Calculated properties

[GGA-PBEsol] monoclinic Hf₂Zr₄C₃N₃ (C2/m), ε_biax = +2.4% in the (100) plane: DOS within ~0.4 eV of EF = 0.258 states/eV per atom
[LAK] SnSi7C5Ge3 (Pm): DOS within ~0.4 eV of EF = 0.173 states/eV per atom
[GGA-PBE] δ-molybdenum mononitride (P6₃mc), uniaxially strained by -1% along [0001]: DOS within ~0.4 eV of EF = 0.399 states/eV per atom, tension-positive uniaxial stress = -5.870 GPa
[GGA-PBE] monoclinic W₂TiRuO₈ (Pm), ε_biax = +1.5% in the (001) plane: DOS within ~0.4 eV of EF = 0.433 states/eV per atom, energy difference ΔE with respect to the unstrained lattice = 4.165 meV atom⁻¹, mean in-plane stress σ∥ (positive = tensile) = 3.924 GPa
[GGA-PBEsol] trigonal GaAl₅N₃As₃ (P3m1): DOS within ~0.4 eV of EF = 0.111 states/eV per atom, G_Hill = 44.82 GPa, VRH Young's modulus = 117.4 GPa, elastic stiffness c11 = 156.1 GPa, elastic stiffness c12 = 68.78 GPa, elastic stiffness c13 = 72.23 GPa
[GGA-PBEsol] hexagonal HfMn₆Sn₆ (P6/mmm), ferromagnetic (101̄1) sheets with alternating magnetization: DOS within ~0.4 eV of EF = 1.000 states/eV per atom, maximum local spin moment = 2.394 Bohr magnetons, total energy relative to the ferromagnetically initialized calculation = 184.4 meV per Mn atom [lab value: HfMn6Sn6 (P6/mmm): ordered moment 2.18 μB (powder, for Mn, 2 K, neutron diffraction)]
[GGA-PBE] orthorhombic Ag₂Tl₂AsCl (Pmn2₁), uniaxially strained by +2% along [001]: DOS within ~0.4 eV of EF = 0.130 states/eV per atom, energy difference ΔE with respect to the unstrained lattice = 0.020 meV atom⁻¹, tension-positive uniaxial stress = 0.210 GPa
[GGA-PBEsol] monoclinic TaWN₂ (Cm): DOS within ~0.4 eV of EF = 0.403 states/eV per atom
[revTPSS] YSc5N6 (P-3m1): DOS within ~0.4 eV of EF = 0.038 states/eV per atom
[RPBE] Ti3CrMo2N6 (P-6), +0.75% biaxial strain in the (0001) plane: DOS within ~0.4 eV of EF = 0.297 states/eV per atom, spin polarisation near the Fermi level = 31.78 %, maximum local spin moment = 0.802 Bohr magnetons
[DFT-LDA] monoclinic NbSnBi (Cc): DOS within ~0.4 eV of EF = 0.464 states/eV per atom
[GGA-PBEsol] orthorhombic ZrNb₃O₈ (C222): DOS within ~0.4 eV of EF = 0.380 states/eV per atom